Task: estimate the rSCAN result for tetragonal TiNbN2 [P4/mmm, No. 123] (+1.5% [110]/[001] shear strain).
Answer: near-Fermi-level density of states (DOS, window half-width ≈ 0.2 eV) 0.454 states/eV per atom and average Fermi velocity 7.795 10⁵ m/s

Q: What does PBE+D3(BJ) give for CuPt-ordered GaAlAs2 [R3m] (+2% biaxial strain in the (0001) plane)?
A: The cell volume per atom is 23.6 A^3/atom.

Q: What does DFT (r2SCAN) give for monoclinic LiSbZr2O6 [C2/m, No. 12] (remark: doubtful: it includes the strain energy of another functional's geometry)?
A: The ΔHf is -2.78 eV atom⁻¹.

Q: What does DFT (LDA) give for bct Sn [I4/mmm]?
A: The near-Fermi-level density of states (DOS, window half-width ≈ 0.2 eV) is 0.545 states/eV per atom and the average Fermi velocity is 14.90 10⁵ m/s.

Q: What does PW91 give for Heusler MnRh2Ge [Fm-3m]?
A: The near-Fermi-level density of states (DOS, window half-width ≈ 0.2 eV) is 0.527 states/eV per atom, the average Fermi velocity is 3.790 10⁵ m/s, the near-EF spin polarization is 11.07 % and the largest on-site spin moment is 3.590 μB.

Task: estimate the DFT (r2SCAN) result for IrSi [P213].
Answer: cell volume per atom 13.3 A^3/atom
Experiment gives IrSi (Pnma) a volume of 13.99 Å³/atom (diffraction).

Task: estimate the DFT-PBEsol result for monoclinic Cu7Zn [P2/m, No. 10] (-3% axial strain in the [100] direction).
Answer: d_max from Zn to its first coordination shell 2.593 angstrom and mean transverse normal strain 1.210 %

Task: estimate the r2SCANh result for monoclinic YIn4N5 [C2/m, No. 12] (cell parameters taken from YSc4N5).
Answer: theoretical minimum direct band gap 2.089 eV

Q: What does DFT (r2SCAN) give for SrNi2S3O9 [P21]?
A: The largest on-site spin moment is 1.710 μB.

Q: What does rSCAN give for cubic SrCaSn2O6 [Fm-3m, No. 225]?
A: The theoretical minimum direct band gap is 2.390 eV.

Q: What does DFT-PBE give for ScZn3B [Pm-3m]?
A: The near-Fermi-level density of states (DOS, window half-width ≈ 0.2 eV) is 0.650 states/eV per atom.

Task: estimate the MACE-MPA-0 (machine-learned potential) result for monoclinic AgGaSeTe [Cc, No. 9] (biaxially strained by -2.4% in the (001) plane).
Answer: total energy per atom referenced to zero strain 4.354 meV atom⁻¹ and ⟨σ∥⟩ (tension positive) -1.050 GPa

Task: estimate the DFT-PBEsol result for orthorhombic WRu4Ir [Amm2, No. 38].
Answer: d_max from W to its first coordination shell 2.767 angstrom

Task: estimate the DFT-PBE result for monoclinic PdNi3Ge2Si2 [Pm, No. 6] (biaxially strained by +2% in the (001) plane).
Answer: cell volume per atom 13.9 A^3/atom

Q: What does MACE-MPA-0 (machine-learned potential) give for tetragonal In3N2Sb [I-4m2, No. 119]?
A: The polycrystalline shear modulus in the Voigt-Reuss-Hill approximation is 9.62 GPa, the VRH-averaged elastic modulus E is 27.54 GPa, the single-crystal elastic constant C11 is 86.77 GPa, the single-crystal elastic constant C12 is 55.09 GPa, the single-crystal elastic constant C13 is 61.55 GPa and the single-crystal elastic constant C33 is 75.82 GPa.

Task: estimate the revPBE result for EuPd2Ge2 [P4/nmm].
Answer: net magnetic moment μ 1.42 μB per atom